Calculated properties

LiTlBaCl4 (P21/m) was studied in r2SCAN+rVV10, where its mean energy of the filled chlorine 3p states measured from the valence band edge equals -1.34 eV. Ca2ThNpN4 (P2/m) was studied in DFT (r2SCAN), where its electron mass 9° off the [10−1] direction equals 0.39 m₀, its electron mass 10° off the [101] direction equals 0.62 m₀ and its conduction-band effective mass along b equals 0.70 m₀. ZnAuMgY (F-43m) was studied in DFT (r2SCAN), where its average Bader charge of Y equals 1.63 e, its average Bader charge of Mg equals 1.53 e, its average Bader charge of Au equals -2.14 e and its average Bader charge of Zn equals -1.02 e. Within r2SCAN+U, VTiO4 (Pmn21) is found to have a magnetic polarization J of 0.17 T. Y2LaCs3S6 (C2/m) was studied in r2SCAN+rVV10, where its m_e* at 6° from the ab-plane normal equals 0.59 m₀ and its electron effective mass perpendicular to that direction equals 0.50 m₀. Within DFT (r2SCAN), Al4Pt3Y2Ge (P-4m2) is found to have a mean atoms-in-molecules (AIM) basin volume for Y of 15.8 Å3, a mean atoms-in-molecules (AIM) basin volume for Pt of 33.5 Å3, a mean atoms-in-molecules (AIM) basin volume for Al of 7.2 Å3 and a mean atoms-in-molecules (AIM) basin volume for Ge of 23.6 Å3. Within DFT (r2SCAN), SnPtLu (P-62m) is found to have a Lu 5d electron count per atom (filled states) of 2.1, a mean energy of the filled lutetium 5d states measured from the Fermi level of -3.07 eV, a Lu 4f electron count per atom (filled states) of 14, a mean energy of the filled lutetium 4f states measured from the Fermi level of -5.19 eV, a Pt 5d electron count per atom (filled states) of 9.0 and a mean energy of the filled platinum 5d states measured from the Fermi level of -3.83 eV. Sr3Si2As4 (C2/c) was studied in r2SCAN with spin–orbit coupling, where its valence-band spin splitting equals 0.00 meV, its valence-band spin-splitting strength α_v equals 0.00 eV Å, its CB spin splitting equals 0.00 meV and its conduction-band spin-splitting coefficient α equals 0.00 eV Å. Within DFT (r2SCAN), CuIrZr2 (P21/m) is found to have a stiffness coefficient c44 of 77.3 GPa, a stiffness coefficient c55 of 30.9 GPa, a stiffness coefficient c66 of 78.1 GPa, a stiffness coefficient c15 of 30.2 GPa, a stiffness coefficient c25 of -6.9 GPa and a stiffness coefficient c35 of 1.4 GPa. Within DFT (r2SCAN), Pd7As2Se2 (C2/m) is found to have a volume per atom of 17.4 A^3/atom. Ni3Zn2Al2 (R-3m) was studied in DFT (r2SCAN), where its hyperbolic bandwidth equals 0.00 eV and its mean interband ε″ (800–2500 nm) equals 30. Within DFT (r2SCAN), Sc2CoAl4Si2 (I4/mmm) is found to have a reflectance at a wavelength of 450 nm of 45 %, a reflectance at a wavelength of 550 nm of 46 %, a reflectance at a wavelength of 633 nm of 46 % and a reflectance at a wavelength of 650 nm of 46 %. K3AmF8 (I4/mmm) was studied in DFT (r2SCAN), where its density-of-states mass of conduction electrons equals 17 m₀, its conduction band effective density of states N_c at 300 K equals 1.7e+21 cm^-3, its E(next same-spin CB) − E(lowest CB) equals 0.00 eV, its exchange splitting between the conduction band minima of the two spin channels equals 1.39 eV, its valence-band hole effective mass equals 13 m₀ and its effective hole mass for density of states calculations equals 9.9 m₀. Au4Sn2GeBi (I4/mmm) was studied in DFT (r2SCAN), where its volume per atom equals 22.8 A^3/atom. Within r2SCAN+rVV10, CeNa2Rb2Se4 (C2/m) is found to have a formation enthalpy of -1.51 eV atom⁻¹. C17H15N5O2 (P1) was studied in r2SCAN+rVV10, where its volume per atom equals 9.1 A^3/atom. Measurements on it find a volume of 9.47 Å³/atom (120 K, diffraction).